Simulation summary

At the r²SCAN level, Ba4Au (space group Pm-3m) shows an E_f of -0.34 eV per atom.
According to GGA-PBEsol, Ga4PAsSb2 (space group P3m1) has an elastic stiffness c44 of 28.73 GPa, a VRH Poisson's ratio of 0.262, an empirical Vickers hardness estimate of 5.161 GPa, a polycrystalline longitudinal elastic wave velocity vl of 4.499 km/s, a transverse elastic wave velocity in the polycrystal of 2.554 km/s and a Debye temperature from elastic constants of 289.5 K.
According to GGA-PBEsol, Ba4SbSe2Br (space group I4/mmm) (remark: doubtful) has a conduction-band effective mass of 0.33 mₑ.
At the LDA level, Sn2As2Te5 (space group P-3m1) shows a bulk modulus of 45 GPa.
At the LDA level, CsRbHgF6 (space group P3m1) (remark: doubtful: it includes the strain energy of another functional's geometry) shows an E_f of -1.97 eV per atom.
At the rVV10 level, CaBa2Br6 (space group R-3m) shows an E_f of -2.36 eV per atom.
At the AK13 level, K2AuAs (space group Cmcm) shows a hole effective mass (harmonic mean over directions) of 3.009 mₑ.
According to r²SCAN, HfZrSn2O8 (space group C2) has a crystallographic density Dx of 7.710 g/cm^3, a ⟨dNN⟩ of 2.027 angstrom, a lattice parameter a of 6.842 angstrom, a unit-cell edge length b of 10.58 angstrom, a cell length c of 5.054 angstrom and a conventional unit cell angle β of 131.6 deg.
At the GGA-PBEsol level, RbCoF6 (space group R-3m) (remark: doubtful: two programs disagree under PBEsol) shows a highest spin moment of any atom of 1.320 Bohr magnetons.
According to GGA-PBEsol, CuAlTe2 (space group R3m) (+4.5% uniaxial strain along [1-100], other dimensions held) has a theoretical electronic band gap of 0.00 eV. In experiments on unstrained CuAlTe2 (I-42d), the band gap is 2.18 eV (single crystal, 80 K, absorption edge from transmission and reflection).
At the LDA level, NiCuSn4 (space group P4/mmm) (+3.6% shear strain between [110] and [001]) (remark: doubtful) shows a strain energy of 2.112 meV per atom.
According to optB86b-vdW, Lu2Sc2S4Br3Cl (space group Fmm2) has a conduction-band effective mass of 1.59 mₑ.
According to MACE-MPA-0 (machine-learned potential), Ba3Ti2Se6 (space group I4/mmm) has an E_f of -1.61 eV per atom.
At the PET-OMat-S (machine-learned potential) level, Zr2Al (space group I4/mcm) (on the lattice of Zr2Si) shows a lowest zone-center optical phonon frequency (negative if imaginary) of 82.90 cm^-1.
According to HSE, In4AlSb2P3 (space group Cm) has a theoretical electronic band gap of 0.84 eV.
At the GGA-PBEsol level, Zn4Al3GaP4O4 (space group P1) shows a bulk modulus of 97 GPa.